DFT results

We ran PBE+D3(BJ) on tetragonal Cu2PbPAs (space group P4mm) (remark: doubtful: it includes the strain energy of another functional's geometry) and found that its formation energy is 0.1 eV per atom. When Ag2H2PCl (space group Pm) (+1% biaxial strain in the (100) plane) is calculated with PBE+D3(BJ), the lattice constant a is 3.711 Å, the lattice constant b is 4.633 Å, the lattice constant c is 6.276 Å, the density is 4.457 g/cm³, the mean distance to the nearest neighbour is 1.681 Å and the shortest distance from Cl to its first shell of neighbours is 1.396 Å. We ran GGA-PBE on orthorhombic AgCdVO4 (space group Pnma) (-3.6% uniaxial strain along [001]) and found that its lattice constant a is 10.16 Å, its lattice constant b is 7.146 Å, its lattice constant c is 5.325 Å, its density is 5.756 g/cm³, its mean distance to the nearest neighbour is 1.894 Å and its shortest distance from O to its first shell of neighbours is 1.707 Å. Experiment gives AgCdVO4 (Pnma) a = 9.786, b = 6.994, c = 5.439 Å (diffraction, on the paper's own axes). We ran r²SCAN on quartz-type gallium orthophosphate and found that its electron effective mass is 0.50 electron masses.